Computed values

Calculations on La3Au7Ge4(51-2) surface in C2/m with r²SCAN (remark: perhaps lowered by a distortion) yield a surface energy γ of 0.8 J/m2.
Calculations on BaAl4 in I4/mmm with r²SCAN yield a γ (most stable face and termination) of 0.68 J/m2.
With r²SCAN, we obtain for Hf3FeCo8 in R3m a magnetic moment of 1.1 μ_B/atom.
Calculations on Mg-site Au in MgZnTe2 in P-4m2 with r2SCAN+rVV10, against HSE06's band edges yield an acceptor level position above Ev of 0.91 eV and an ionisation energy of the defect's deepest level with respect to the closer band edge of 0.91 eV.
Experiment gives Au (fcc, Fm-3m) a mean surface energy of 1.4 J/m². Calculations on the (331) surface of Au in Fm-3m with r²SCAN yield a surface energy γ of 1.0 J/m2.
Calculations on the (230) surface of Ag2MgSiSe4 in Pc with r²SCAN (remark: perhaps lowered by a distortion) yield a surface energy γ of 0.3 J/m2.
Calculations on the (0001) facet of Ni2Si (dinickel silicide) in P-62m (non-spin-polarized) with r²SCAN yield a surface energy γ of 2.1 J/m2.
Calculations on the (110) surface of Y2CdGe2 in P4/mbm with r²SCAN yield a WF of 3.7 eV.
With r2SCAN+rVV10, we obtain for Li3Y5S8 in R-3m a volume per atom of 20 Å^3/atom.
With DD-r2SCANH with spin-orbit coupling, we obtain for KBaPS4 in Pnma a calculated VBM–CBM gap of 4.3 eV.
In experiments on FePO4 (P3121), the bulk modulus is 24.2 GPa (high-pressure neutron powder diffraction). Calculations on monoclinic iron phosphate with r2SCAN+U yield a B0 of 59 GPa.
Calculations on Sn7Ge16WO48 in C2 with r²SCAN yield a volume per atom of 13 Å^3/atom.
Calculations on BaIrAl3 in Imma with r2SCAN+rVV10 yield a calculated density of 6.18 g cm⁻³, an energy above the convex hull of competing phases of 2 meV per atom, an E_coh per atom of 4.83 eV/atom and a Fermi-level density of states of 0.23 per eV per atom.
Calculations on BaSnO3 in R-3 with r²SCAN yield a formation enthalpy of -2.4 eV/atom.
With r2SCAN+rVV10, we obtain for BaICl in P4/nmm a G of 14 GPa and a tensile modulus of 37 GPa.
With r2SCAN with spin-orbit coupling, we obtain for AgGaTeS in Cc a r2SCAN spin splitting at the conduction band minimum of 10 meV, a linear spin-splitting coefficient at the conduction band minimum (r2SCAN) of 0.53 eV Å, a Rashba contribution to the spin texture at the conduction band edge (r2SCAN) of 93 %, a proportion of conduction band edge spin polarization along one axis, r2SCAN meta-GGA of 71 %, an overall proportion of CBM spin polarization along one axis from r2SCAN of 71 % and a valley splitting energy at the top of the valence band with the r2SCAN meta-GGA of 0.000 meV.